Crystal	Symmetry	Functional	Result	expt.
Sb2TeSe2	R-3m	r2SCAN+D4	volume 29.2 Å³ per atom	Sb2TeSe2 (R3m): volume = 28.79 Å³/atom (diffraction)
Fe3BO6	Pnma	r²SCAN	density 4.79 g/cm³; energy above competing phases -1 meV/atom; cohesive energy 5.63 eV/atom	-
NiMnS₄	P2₁/c, monoclinic	r²SCAN	calculated band gap 0.00 eV	-
InNbI₆	R3̄, rhombohedral	HSE06	calculated band gap 0.74 eV	-
YPtAs	P6₃/mmc, hexagonal	r²SCAN	volume 20.2 Å³ per atom	-
LiAcGeO₄	I4̄, tetragonal	r²SCAN	volume 13.9 Å³ per atom	-
BaCd₂P₂	P3̄m1, trigonal	r2SCAN+rVV10	density 5.56 g/cm³; energy above competing phases -85 meV/atom; cohesive energy 3.15 eV/atom	-
beta-LuBO₃	-	PBE	density 6.70 g/cm³; energy above competing phases -43 meV/atom; cohesive energy 7.01 eV/atom	LuBO3 (phase not stated): density = 6.9 g/cm³
MnGe	P6/mmm, hexagonal	r²SCAN	magnetic moment 1.60 μB per atom	MnGe (cubic B20 (FeSi type), P213): saturation moment per atom = 1 μB (ceramic, high-field magnetisation)
Cr2O3	R-3c	PBE+U	density 5.04 g/cm³	density = 5.21 g/cm³ (eskolaite, 298 K)
Rb₂AgF₆	I4/mmm, tetragonal	r²SCAN	volume 17.6 Å³ per atom	-
LaPd₂P₂	I4/mmm, tetragonal	r²SCAN	magnetic moment 0.00 μB per atom	-